In (space group R-3m) by WC -> density of states within about 0.4 eV of the Fermi energy 0.442 states/eV per atom
GaAl<sub>2</sub>N<sub>3</sub> (space group P3m1) by optB88-vdW -> CBM effective mass 0.29 m₀
BiSbS<sub>3</sub>, 2D slab, biaxially strained in plane by +0.8% by LDA (remark: doubtful) -> electron affinity χ 5.39 eV
Cs5RbBr6 (space group P2/m) by PBE -> crystal density 4.101 g/cm³, mean NN distance 3.745 Å, lattice parameter a 9.753 Å, unit-cell parameter b 4.360 Å, c 12.34 Å, β angle of the conventional unit cell 108.4 deg
Zn4SnS6 (space group Cc) by PBEsol -> orientationally averaged effective hole mass (harmonic average) 0.434 m₀
natrite (Na<sub>2</sub>CO<sub>3</sub>), ε<sub>biax</sub> = +3.6% in the (100) plane by MACE-MPA-0 (machine-learned potential) -> atomic volume 12.9 Å3/atom; vs expt.: unstrained Na2CO3 (C2/m): volume 11.52 Å³/atom (diffraction)
ordered Ge<sub>0.75</sub>Si<sub>0.25</sub> (space group P-3m1), +0.8% axial strain in the [0001] direction by Tersoff (force field) -> lowest optical phonon frequency at Γ (imaginary shown as negative) 78.84 cm⁻¹
PdRuGe (space group P63/mmc) by PBEsol -> calculated E<sub>g</sub> 0.00 eV
Zr<sub>3</sub>CN<sub>2</sub> (space group C2/m) by r²SCAN -> average distance from the Zr site to its 6 nearest neighbors 2.316 Å
As<sub>2</sub>SeTe<sub>2</sub> (space group R3m) by PBE+D3(BJ) (remark: doubtful: the k-points may have missed a band edge, or a crossing of bands) -> calculated E<sub>g</sub> 0.18 eV; vs expt.: As2SeTe2 (amorphous): optical gap 0.83 eV (298 K, glass; edge at 15% transmission, 0.178 cm thick (absorption about 8 cm-1), optical transmission)
RbMoRuAs<sub>2</sub> (space group I-4m2), +0.8% axial strain in the [110] direction by PBE -> average transverse strain -0.314 %
AuAlSe2 (space group R3m) by PBE+SOC -> calculated E<sub>g</sub> 0.00 eV
InAl<sub>5</sub>P<sub>6</sub> (space group Cm), -2% axial strain in the [010] direction by PBE -> orientationally averaged effective hole mass (harmonic average) 0.406 m₀
CaCdCl<sub>4</sub>, 2D slab, +1.5% in-plane uniaxial strain perpendicular to the shortest lattice vector by PBE (remark: without LO-TO splitting) -> maximum zone-center phonon frequency (no LO-TO splitting) 267 cm⁻¹
YIn2AlN4 (space group I4/mmm) by PBE (remark: without LO-TO splitting) -> maximum zone-center phonon frequency (no LO-TO splitting) 578 cm⁻¹
HfNbO₄ (space group Pmn2₁) by MACE-MPA-0 (machine-learned potential) -> shear modulus (VRH average) 15.81 GPa, polycrystalline Young's modulus (Hill) 44.73 GPa, ν<sub>H</sub> 0.415, longitudinal acoustic velocity (polycrystalline average) 4.902 km s⁻¹, polycrystalline shear wave velocity 1.871 km s⁻¹, elastic-constant Debye temperature T<sub>D</sub> 230.7 K